{"compound": "body-centered cubic niobium(311) surface", "system": "4.5 Å slab", "method": "PW91", "work function φ [eV]": 3.72, "measured": "work function 4.29 eV ((311) face)"}
{"compound": "PbCd2SeTe2", "space_group": "Cm", "method": "r2SCAN meta-GGA", "unit cell dimension a [Å]": 16.51, "b-axis length [Å]": 4.559, "unit-cell edge length c [Å]": 11.20}
{"compound": "Ti2CN", "space_group": "R-3m", "method": "DFT-LDA", "atomic volume [Å3/atom]": 9.4}
{"compound": "V3Co2NiSi3", "space_group": "P3m1", "method": "DFT (PBE)", "unit cell dimension a [Å]": 3.826, "unit-cell edge length c [Å]": 9.641}
{"compound": "SnSSe", "system": "sheet", "method": "DFT-LDA", "directional harmonic mean hole mass ⟨1/mh*⟩⁻¹ [m₀]": 0.350}
{"compound": "zincblende aluminum nitride", "system": "neutral Al vacancy defect (Vac(Al)), 54-site supercell", "method": "r2SCAN+rVV10", "net spin magnetization integrated over the cell [μ_B]": 3, "maximum local spin moment [μ_B]": 0.480}
{"compound": "TaNbO5", "space_group": "Pm", "system": "neutral O vacancy (site 1 of 5), 28-atom cell", "method": "DFT (PBE)", "remark": "doubtful: the moment doesn't fit the electron count, so bands are partly filled on this k-mesh", "net spin magnetization integrated over the cell [μ_B]": 1.257, "maximum local spin moment [μ_B]": 0.419}
{"compound": "Sb2SeTe2(010) surface", "space_group": "C2/m", "system": "8.4 Å slab", "method": "DFT (PBEsol)", "ionization energy [eV]": 4.72}
{"compound": "YAlGe", "space_group": "Cmcm", "system": "(100) surface, 4.1 Å film", "method": "DFT-LDA", "work function φ [eV]": 3.79}
{"compound": "C54-titanium disilicide(001) surface", "system": "10.6 Å slab", "method": "DFT (PBE)", "remark": "doubtful: it includes the strain energy of another functional's geometry", "surface energy [J m⁻²]": 1.88}
{"compound": "CdInAlO4", "space_group": "Imma", "method": "DFT (PBE)", "remark": "doubtful", "directional harmonic mean hole mass ⟨1/mh*⟩⁻¹ [m₀]": 1.408}
{"compound": "Ga4Te2SeS", "space_group": "Cm", "method": "MACE-MPA-0+D3(BJ) (machine-learned potential)", "ΔHf [eV per atom]": -0.46}
{"compound": "ordered MoS0.5Te1.5", "space_group": "P3m1", "system": "neutral Mo vacancy defect (Vac(Mo)) (next to 6 Te), 24-site supercell", "method": "DFT-LDA", "calculated occupied-unoccupied gap [eV]": 0.000}
{"compound": "RuCoAl2", "space_group": "P4/mmm", "system": "neutral Co vacancy, 32-atom cell, from the pure elements", "method": "MACE-MPA-0 (machine-learned potential)", "defect formation enthalpy ΔHf [eV]": 1.22}
{"compound": "Al4Ga2Se3S3", "system": "sheet", "method": "r2SCAN meta-GGA", "remark": "doubtful", "electron affinity χ [eV]": 3.83}
{"compound": "diamond cubic silicon(110) surface", "system": "7.7 Å thick hydrogen-passivated film", "method": "DFT (PBEsol)", "centre-to-centre vertical distance between the film's highest and lowest atoms other than hydrogen [Å]": 5.730, "minimum pair distance r_min (H atoms omitted) [Å]": 2.343}
{"compound": "Li16Ta2P8O", "space_group": "R-3", "method": "DFT (PBEsol)", "atomic volume [Å3/atom]": 15.7}
{"compound": "TiReSi", "space_group": "P31m", "system": "Ag on the Re site (Ag(Re)), substitution level 1/9", "method": "PET-OMat-S (machine-learned potential)", "ΔE_sub [eV]": 1.81}
{"compound": "Ta2VC3(110) surface", "space_group": "I4/mmm", "system": "4.4 Å slab", "method": "PET-MAD-S 1.6 (machine-learned potential)", "surface energy [J m⁻²]": 1.82}
{"compound": "Li4Na2HgPb", "space_group": "P4/mmm", "system": "neutral Li on the Hg site (Li(Hg)), 32-atom supercell, referenced to the pure elements", "method": "DFT (PBEsol)", "defect formation enthalpy ΔHf [eV]": 1.03}
{"compound": "rocksalt hafnium nitride", "space_group": "Fm-3m", "system": "Sc on the Hf site (Sc(Hf)), substitution level 1/16", "method": "DFT (PBE)", "DOS within ~0.4 eV of EF [states/eV per atom]": 0.300}
{"compound": "hafnium silicate", "space_group": "Cmmm", "method": "DFT (PBEsol)", "conduction-band effective mass [m₀]": 0.50}
{"compound": "NbWS2Se2", "space_group": "Cm", "system": "free-standing 2D crystal, thickness 1 layer", "method": "PBE+D3(BJ)", "ΔHf [eV per atom]": -0.77}
{"compound": "YScInN3", "space_group": "I4mm", "system": "(110) surface, 7.0 Å film", "method": "DFT (PBEsol)", "ionization energy [eV]": 3.75}
{"compound": "ordered Ge0.5Si0.5O2(010) surface", "space_group": "Cmmm", "system": "9.2 Å slab", "method": "HSE06@PBE", "ionization energy [eV]": 8.88}
{"compound": "ZrTiSe2Te2", "space_group": "Pm", "method": "PBE+D3(BJ)", "ΔHf [eV per atom]": -1.00}
{"compound": "NaCl-type lithium hydride", "system": "Co on the Li site (Co(Li)), substitution level 1/27", "method": "r2SCAN meta-GGA", "ΔE_sub [eV]": 1.02}
{"compound": "CePtSi2(001) surface", "space_group": "Cmcm", "system": "8.5 Å slab", "method": "DFT (PBE)", "work function φ [eV]": 3.95}
{"compound": "TiW7", "space_group": "Cmmm", "system": "Ta on the W site (Ta(W)) (site 1 of 4), x_Ta = 3.57%", "method": "DFT (PBEsol)", "DOS within ~0.4 eV of EF [states/eV per atom]": 0.586}
{"compound": "Co2RuNi2Si10", "space_group": "Imm2", "method": "optB88-vdW", "remark": "doubtful: it includes the strain energy of another functional's geometry", "ΔHf [eV per atom]": -0.31}
{"compound": "zincblende gallium nitride", "space_group": "F-43m", "method": "DFT (PBE)", "arithmetic mean of the Voigt and Reuss shear moduli [GPa]": 102.7, "Young's modulus E in the Hill approximation [GPa]": 256.6, "C11 [GPa]": 251.5, "C12 [GPa]": 129.5, "C44 [GPa]": 145.6, "Poisson's ratio (Voigt–Reuss–Hill average)": 0.249, "measured": "C11 285 GPa (4.7 K, picosecond acoustics); GaN (F-43m): Young's modulus 293 GPa (film, Berkovich nanoindentation), C12 149 GPa (film, 515 nm, 295 K, surface Brillouin scattering), C44 157.7 GPa (film, 515 nm, 295 K, surface Brillouin scattering); GaN (P63mc): shear modulus 118 GPa, Poisson's ratio 0.183 (298 K)"}
{"compound": "Mo2GaC MAX phase", "space_group": "P6_3/mmc", "system": "neutral Mo vacancy defect (Vac(Mo)), 32-atom supercell, referenced to the pure elements", "method": "DFT (PBEsol)", "defect formation enthalpy ΔHf [eV]": 1.42}